DFT results

- rhombohedral Pt3CuAl8 (R-3m): DFT-LDA total magnetic moment per atom 0.0 μB per atom
- tetragonal Y2IrH2 (I4/mmm): DFT (PBEsol) total magnetic moment per atom 0.0 μB per atom
- cubic HfIr6Ga (Fm-3m): r2SCAN meta-GGA total magnetic moment per atom 0.0 μB per atom
- BaIr2Ge2 (I4/mmm): DFT (PBEsol) formation energy per atom -0.6 eV/atom
- SnAs2S (Pmn21), gap: HSE06, wavelength: 589, thickness: 500: r2SCAN+rVV10 with independent particles and HSE06's gap high-frequency dielectric constant ε∞ in the independent-particle approximation 13.96
- tetragonal Na2SnBi (P4/mmm): r2SCAN+rVV10 volume 27 Å^3/atom
- hexagonal La2Rh2I (P63/mmc): r2SCAN+rVV10 volume 28 Å^3/atom
- NiAs-type CrSe: r2SCAN+rVV10 energy gain of the FM state over the most stable alternative spin configuration 18.5 meV per magnetic atom
- cubic RhCuZn2 (Fm-3m): r2SCAN meta-GGA total magnetic moment per atom 0.0 μB per atom
- orthorhombic Zn3BeS4 (Pmm2): r2SCAN meta-GGA D_calc 3.81 g/cm³, energy relative to competing phases 19 meV atom⁻¹, cohesive energy of the solid 3.53 eV/atom
- tetragonal ScSbTe (P4/nmm): r2SCAN meta-GGA intrinsic resistivity at 300 K 22 micro-ohm cm
- monoclinic Sr3Mn4Hg2P6 (C2/m): r2SCAN+rVV10 total magnetic moment per atom 0.0 μB per atom
- orthorhombic ZrPI (Pmmn): r2SCAN+D4 formation energy per atom -1.1 eV/atom
- orthorhombic YTeBr (Pmmn): r2SCAN+rVV10 total magnetic moment per atom 0.0 μB per atom
- ZrSeS (P3m1): r2SCAN+D4 formation energy per atom -1.7 eV/atom
- PbGeO3 (R-3): HSE06 hybrid DFT calculated bandgap energy 4.4 eV [observed: PbGeO3 (phase not stated): optical gap = 3.94 eV (powder, nanostructure, flower-like microstructures of nanorods 100-300 nm wide, optical absorption edge)]
- cubic ScMgRhPt (F-43m): r2SCAN meta-GGA total magnetic moment per atom 0.0 μB per atom
- tetragonal Cs2PdCl4F (I4/mmm): DFT (PBEsol) position of the strongest Raman peak above 50 cm⁻¹ 418 cm-1, Raman efficiency of the most intense line above 50 cm⁻¹ 100249 10⁻⁹ per cm and steradian, total Raman efficiency S_tot for shifts above 50 cm⁻¹ without LO lines 103190 10⁻⁹ per cm and steradian, integrated intensity of the dominant Raman line normalised to the sum over all lines above 50 cm⁻¹ (LO lines excluded) 97 %, highest Γ-point phonon frequency without LO–TO splitting 520 cm-1
- HfP2 (Pnma): r2SCAN, from the optical spectrum intraband plasma frequency 2.10 eV
- monoclinic Zn(HCO2)(OH) (Cc), gap: HSE06, wavelength: 589, thickness: 500: an independent-particle absorption spectrum (r2SCAN, shifted to HSE06's gap) calculated optical absorption edge minus bandgap 0.14 eV, polarization anisotropy of the absorption onset 0.09 eV, absorption coefficient at 589 nm 0.00 per μm, photovoltaic efficiency limit for an absorber thickness of 500 nm 0.0 %, refractive index at 589 nm 1.63, birefringence Δn at 589 nm 0.168
- orthorhombic NaSi2N3 (Cmc21): r2SCAN+rVV10, averaged at 300 K average hole effective mass 1.82 m_0
- hexagonal ThHf2B6 (P6/mmm): r2SCAN meta-GGA formation energy per atom -0.9 eV/atom
- trigonal CaGaSiH (P3m1): r2SCAN meta-GGA volume 17 Å^3/atom [observed: volume = 17.26 Å³/atom (diffraction)]
- wurtzite AlN (P63mc): r2SCAN+rVV10 D_calc 3.28 g/cm³, energy relative to competing phases -1655 meV atom⁻¹, cohesive energy of the solid 5.95 eV/atom [observed: density = 3.3 g/cm³ (ceramic, AlN > 97%), cohesive energy = 5.76 eV per atom (heats of formation)]